Simulation summary

When the (100) surface plane of Ni4Ir (I4/m) (8.4-Å-thick slab) is calculated with DFT-HSE06, the calculated band gap is 0.0 eV.
We ran DFT-HSE06 on the (10-10) surface plane of GaRh3Sc2 (P-3m1) (3.8-Å-thick slab) and found that its calculated band gap is 0.0 eV.
When NiMg2S4 (Cmmm) is calculated with DFT (LDA), the calculated band gap is 0.2 eV.
When the (101) surface plane of scheelite-type VLuO4 (I41/a) (9.0-Å-thick slab) is calculated with DFT-HSE06, the calculated band gap is 4.7 eV. Measurements on bulk VLuO4 (I41/amd) find a band gap of 3.76 eV (optical absorption).
When a slab model of the (100) surface of GaPd2Y (~7 Å thick, outermost Ga replaced by Si) is calculated with HISS, the calculated band gap is 0.0 eV.
We ran DFT-PBEsol on the (110) surface plane of Rh2TaHf3 (P4/mmm) (9.2-Å-thick slab) and found that its calculated band gap is 0.0 eV.
We ran HISS+SOC on the (100) surface plane of PtRuHfSi2 (I-4m2) (5.9-Å-thick slab) and found that its calculated band gap is 0.0 eV.
When the (100) surface plane of Rh2Ti2Y (I4/mmm) (4.2-Å-thick slab) is calculated with DFT-HSE06, the calculated band gap is 0.0 eV.
We ran DFT-HSE06 on the (001) surface plane of NbVO4 (I41/a) (10.1-Å-thick slab) and found that its calculated band gap is 2.2 eV.
We ran HSE12 on the (100) surface plane of TaSnO3 (C2) (7.7-Å-thick slab) and found that its calculated band gap is 1.1 eV.
When Cd4HgO5 (I4/m) is calculated with OFR2, the calculated band gap is 0.0 eV.
When AlBSb2 (I-42d) is calculated with DFT-r2SCAN, the calculated band gap is 0.3 eV.
When the (11-20) surface plane of GaIn2P2As (P-3m1) (9.5-Å-thick slab) is calculated with DFT-HSE06, the calculated band gap is 0.0 eV.
When the (100) surface of Ti2Al3 (I4/mmm) (8.3 Å film) is calculated with DFT-PBEsol, the calculated band gap is 0.0 eV.
We ran DFT-PBEsol on Ni3Ru4Ir (P2/m) and found that its calculated band gap is 0.0 eV.
We ran HSE12 on the (100) surface of InGaN2 (Pmc21) (8.3 Å film) and found that its calculated band gap is 2.0 eV. When In0.5Ga0.5N (alloy, wurtzite, P63mc) is measured, the band gap is 1.75 eV (film, 295 K, optical absorption).
We ran DFT-r2SCAN on the (001) surface plane of CsIF (I4/mmm) (10.5-Å-thick slab) and found that its calculated band gap is 0.0 eV.
We ran HISS on LaTl5S4 (C2/m) and found that its calculated band gap is 1.4 eV.
When Ag2Pt3 (R-3m) is calculated with MVS, the calculated band gap is 0.0 eV.
When the (101) surface plane of Al8Si (I4/mmm) (7.2-Å-thick slab) is calculated with r2SCAN+rVV10, the calculated band gap is 0.0 eV.
We ran DFT (LDA) on a nanosheet of HfSeHBr (R3m) (3-layer) (remark: doubtful: the gap is so narrow that the bands may be crossed or inverted) and found that its calculated band gap is 0.1 eV.
When the (010) surface plane of ordered Cd0.5Zn0.5S (Cm) (5.9-Å-thick slab) is calculated with PBEsol+D3, the calculated band gap is 2.2 eV.
We ran DFT-HSE06 on ordered Cd0.6Hg0.4Se (Imm2) and found that its calculated band gap is 0.7 eV.
We ran HISS+SOC on In3BAs2Sb2 (Cm) and found that its calculated band gap is 0.4 eV.
When the (101) surface plane of Co2WTi3 (P4/mmm) (11.5-Å-thick slab) is calculated with DFT-HSE06, the calculated band gap is 0.0 eV.
When the (010) surface of InGa2BAs4 (Cm) (7.8 Å film) is calculated with mBEEF, the calculated band gap is 1.2 eV.
We ran DFT-HSE06 on Ti2Se3 (R-3c) (remark: doubtful) and found that its calculated band gap is 0.6 eV.
We ran DFT-HSE06 on Al3PtCa (Fmm2) and found that its calculated band gap is 0.0 eV.
When Pd2Cs4Te3Se (Pm) is calculated with DFT-HSE06, the calculated band gap is 1.8 eV.
We ran HISS on CdPb4S5 (I4/m) and found that its calculated band gap is 1.6 eV.
We ran DFT-PBEsol on the (11-20) surface of TiNbMo (P3m1) (8.9 Å film) and found that its calculated band gap is 0.0 eV.
We ran DFT-r2SCAN on the (001) surface of Mg2YGa4 (C2/c) (11.5 Å film) and found that its calculated band gap is 0.0 eV.